Computed values

- tetragonal Na2Fe2OSe2 (space group I4/mmm): r2SCAN meta-GGA (remark: doubtful: the run may have ended in a false, metastable or unconverged electronic or spin state) electronic density of states near the Fermi level (within about 0.2 eV) 0.314 states/eV per atom, spin polarization ratio near the Fermi energy -99.94 %
- orthorhombic MgZrNi2 (space group Amm2): WC electronic density of states near the Fermi level (within about 0.2 eV) 0.712 states/eV per atom
- monoclinic IrSnSe4 (space group C2/m), biaxial ε_∥ = -1.6%, (100) plane: vdW-DF-cx electronic density of states near the Fermi level (within about 0.2 eV) 0.639 states/eV per atom, E(ε) − E(0) 5.621 meV per atom, average of the two in-plane principal stresses (tension taken as positive) -2.291 GPa
- CuAu-type NiPt: v2-sregTM electronic density of states near the Fermi level (within about 0.2 eV) 1.078 states/eV per atom, average v_F 3.992 10⁵ m/s, spin polarization ratio near the Fermi energy -55.87 %, max. atomic spin moment m_s 0.819 μ_B; vs measured: Ni0.5Pt0.5 (alloy, Fm-3m): ordered moment 0.28 μB (for Ni, magnetic diffuse neutron scattering)
- orthorhombic In4AuSb5 (space group Imm2), lattice parameters set to In4GaSb5 values: optB88-vdW electronic density of states near the Fermi level (within about 0.2 eV) 0.494 states/eV per atom
- cubic MnFe7 (space group Fm-3m): TPSS electronic density of states near the Fermi level (within about 0.2 eV) 1.068 states/eV per atom, spin polarization ratio near the Fermi energy -65.11 %, max. atomic spin moment m_s 3.191 μ_B
- orthorhombic Co4AlIn2Ge (space group Pmmm), biaxial ε_∥ = +3%, (001) plane: r2SCAN+rVV10 electronic density of states near the Fermi level (within about 0.2 eV) 0.453 states/eV per atom, spin polarization ratio near the Fermi energy -6.76 %, max. atomic spin moment m_s 0.978 μ_B, E(ε) − E(0) 19.66 meV per atom, average of the two in-plane principal stresses (tension taken as positive) 7.309 GPa
- tetragonal CaPdCuGa2 (space group I-4m2): r2SCAN meta-GGA electronic density of states near the Fermi level (within about 0.2 eV) 0.416 states/eV per atom, isotropically averaged Drude plasma energy 6.068 eV, in-plane Drude plasma frequency 6.126 eV, intraband plasma frequency ω_p (E ∥ c) 5.949 eV, direction-averaged resistivity scaling figure of merit (ρ_0λ) 11.19 10⁻¹⁶ Ω m², in-plane ρλ product 10.51 10⁻¹⁶ Ω m²